Simulation summary

* Au5CuSn6 [P-3m1]: MACE-MPA-0 (machine-learned potential) elastic stiffness c44 18.28 GPa
* CoCu [P-3m1]: EAM (force field) elastic stiffness c44 47.46 GPa
* In₂TeSe [R3m, No. 160]: MACE-MPA-0+D3(BJ) (machine-learned potential) elastic stiffness c44 7.25 GPa, Hill-averaged Poisson ratio 0.279
* ScInO₃ [R3c, No. 161]: MACE-MPA-0 (machine-learned potential) elastic stiffness c44 70.87 GPa
* Ga₃Al₃P₂As₄ [P3m1, No. 156]: GFN1-xTB (tight binding) elastic stiffness c44 24.28 GPa
* In₂GaAlO₆ [P6̄m2, No. 187]: MACE-MPA-0 (machine-learned potential) elastic stiffness c44 99.54 GPa
* Pb3S2Se [P-3m1]: PBE elastic stiffness c44 42.15 GPa, Hill-averaged Poisson ratio 0.259, polycrystalline longitudinal sound velocity 3.443 km/s, aggregate shear-wave velocity V_S 1.963 km/s, elastic Debye temperature θ_D 214.1 K
* HgZnSeS [R3m, No. 160]: r2SCAN+D3(BJ) elastic stiffness c44 18.22 GPa, Hill-averaged Poisson ratio 0.354, polycrystalline longitudinal sound velocity 3.671 km/s, aggregate shear-wave velocity V_S 1.747 km/s, elastic Debye temperature θ_D 203.3 K
* MgZnSe₂ [R3m, No. 160]: MACE-MPA-0+D3(BJ) (machine-learned potential) elastic stiffness c44 16.95 GPa
* NaKCl₂ [P4/mmm, No. 123]: PBE elastic stiffness c44 7.93 GPa, Hill-averaged Poisson ratio 0.264, polycrystalline longitudinal sound velocity 4.202 km/s, aggregate shear-wave velocity V_S 2.380 km/s, elastic Debye temperature θ_D 258.0 K
* anatase-type SnO2 [I41/amd]: MACE-MPA-0 (machine-learned potential) elastic stiffness c44 32.20 GPa, Hill-averaged Poisson ratio 0.342, polycrystalline longitudinal sound velocity 5.462 km/s, aggregate shear-wave velocity V_S 2.678 km/s, elastic Debye temperature θ_D 370.4 K [expt.: SnO2 (P42/mnm): Poisson's ratio 0.29 (298 K), transverse speed of sound 3.81 km/s, Debye temperature 570 K; SnO2 (rutile, P42/mnm): longitudinal speed of sound 7.02 km/s]
* WMoN₂ [P3m1, No. 156]: PET-OMat-S (machine-learned potential) elastic stiffness c44 208.5 GPa
* PbZnSe2 [R3m]: PET-MAD-S 1.6+D3(BJ) (machine-learned potential) elastic stiffness c44 5.20 GPa, Hill-averaged Poisson ratio 0.283
* Y3Sc2InN6 [P3m1]: PET-OMat-S+D3(BJ) (machine-learned potential) elastic stiffness c44 105.1 GPa
* ZnGePAs [R3m, No. 160]: PET-MAD-S 1.6 (machine-learned potential) elastic stiffness c44 34.06 GPa
* TiNiSi₄ [R3̄m, No. 166]: SevenNet-l3i5 (machine-learned potential) elastic stiffness c44 64.70 GPa, Hill-averaged Poisson ratio 0.361, polycrystalline longitudinal sound velocity 6.318 km/s, aggregate shear-wave velocity V_S 2.946 km/s, elastic Debye temperature θ_D 400.1 K
* Cs₃CuO [P6₃/mmc, No. 194]: MACE-MPA-0 (machine-learned potential) elastic stiffness c44 4.80 GPa, highest Gamma-point phonon wavenumber of the calculated cell 262.2 cm⁻¹, Hill-averaged Poisson ratio 0.266, polycrystalline longitudinal sound velocity 2.229 km/s, aggregate shear-wave velocity V_S 1.259 km/s, elastic Debye temperature θ_D 122.4 K
* TaNbWCo₉ [R3m, No. 160]: PET-OMat-S (machine-learned potential) elastic stiffness c44 105.8 GPa, highest Gamma-point phonon wavenumber of the calculated cell 284.5 cm⁻¹, mixing energy relative to Ta₂WCo₉ and Nb₂WCo₉ in the R3m structure 0.183 meV per atom, Hill-averaged Poisson ratio 0.278, polycrystalline longitudinal sound velocity 5.788 km/s, aggregate shear-wave velocity V_S 3.212 km/s
* BaEuTi₂O₆ [P4/mmm, No. 123]: MACE-MPA-0 (machine-learned potential) elastic stiffness c44 107.8 GPa
* NbMoN₂ [P6̄m2, No. 187]: PET-MAD-S 1.6 (machine-learned potential) elastic stiffness c44 121.9 GPa, Hill-averaged Poisson ratio 0.263, polycrystalline longitudinal sound velocity 7.222 km/s, aggregate shear-wave velocity V_S 4.095 km/s, elastic Debye temperature θ_D 619.1 K
* ScGe2InTe5 [P3m1]: LDA elastic stiffness c44 14.02 GPa
* Ga2TeSe [P3m1]: PET-OMat-S+D3(BJ) (machine-learned potential) elastic stiffness c44 10.61 GPa
* BaSr₂Si₆N₂O₁₂ [P3̄, No. 147]: MACE-MPA-0+D3(BJ) (machine-learned potential) elastic stiffness c44 33.08 GPa, highest Gamma-point phonon wavenumber of the calculated cell 1021 cm⁻¹, mixing energy relative to Ba₃Si₆N₂O₁₂ and Sr₃Si₆N₂O₁₂ in the P3̄ structure 2.136 meV per atom, Hill-averaged Poisson ratio 0.278, polycrystalline longitudinal sound velocity 5.597 km/s, aggregate shear-wave velocity V_S 3.104 km/s
* Sc₃BiO₆ [R3, No. 146]: MACE-MPA-0 (machine-learned potential) elastic stiffness c44 64.21 GPa, Hill-averaged Poisson ratio 0.308, polycrystalline longitudinal sound velocity 6.437 km/s, aggregate shear-wave velocity V_S 3.389 km/s, elastic Debye temperature θ_D 478.5 K
* ZrVWC₂ [R3m, No. 160]: SevenNet-l3i5 (machine-learned potential) elastic stiffness c44 107.5 GPa, Hill-averaged Poisson ratio 0.312, polycrystalline longitudinal sound velocity 6.093 km/s, aggregate shear-wave velocity V_S 3.185 km/s, elastic Debye temperature θ_D 457.3 K
* FeCo₂Pd [P4mm, No. 99]: PET-OMat-S (machine-learned potential) elastic stiffness c44 95.07 GPa
* Zn5CdS2Se4 [R3]: MACE-MPA-0 (machine-learned potential) elastic stiffness c44 20.79 GPa, highest Gamma-point phonon wavenumber of the calculated cell 262.5 cm⁻¹, mixing energy relative to Cd₃SSe₂ and Zn₃SSe₂ in the R3 structure 14.9 meV per atom, Hill-averaged Poisson ratio 0.312, polycrystalline longitudinal sound velocity 4.281 km/s, aggregate shear-wave velocity V_S 2.236 km/s
* Cd₂AsI [R3m, No. 160]: PBEsol (remark: doubtful) elastic stiffness c44 2.90 GPa, Hill-averaged Poisson ratio 0.391, polycrystalline longitudinal sound velocity 2.530 km/s, aggregate shear-wave velocity V_S 1.069 km/s, elastic Debye temperature θ_D 112.5 K
* NaScNCl [R3m, No. 160]: PBEsol elastic stiffness c44 30.42 GPa, Hill-averaged Poisson ratio 0.241, polycrystalline longitudinal sound velocity 6.512 km/s, aggregate shear-wave velocity V_S 3.804 km/s, elastic Debye temperature θ_D 501.1 K
* Rb₃B₂Ta₃O₁₂ [P6̄2m, No. 189]: SevenNet-l3i5+D3(BJ) (machine-learned potential) elastic stiffness c44 40.98 GPa, highest Gamma-point phonon wavenumber of the calculated cell 1261 cm⁻¹
* LiZrSiP [P4/nmm]: PET-OMat-S (machine-learned potential) elastic stiffness c44 85.48 GPa, Hill-averaged Poisson ratio 0.173, polycrystalline longitudinal sound velocity 6.933 km/s, aggregate shear-wave velocity V_S 4.359 km/s, elastic Debye temperature θ_D 569.0 K
* GaAl₂InO₆ [R3, No. 146]: SevenNet-l3i5 (machine-learned potential) elastic stiffness c44 82.63 GPa, highest Gamma-point phonon wavenumber of the calculated cell 670.2 cm⁻¹, mixing energy relative to GaAl₃O₆ and GaIn₃O₆ in the R3 structure 46.17 meV per atom, Hill-averaged Poisson ratio 0.297, polycrystalline longitudinal sound velocity 7.613 km/s, aggregate shear-wave velocity V_S 4.088 km/s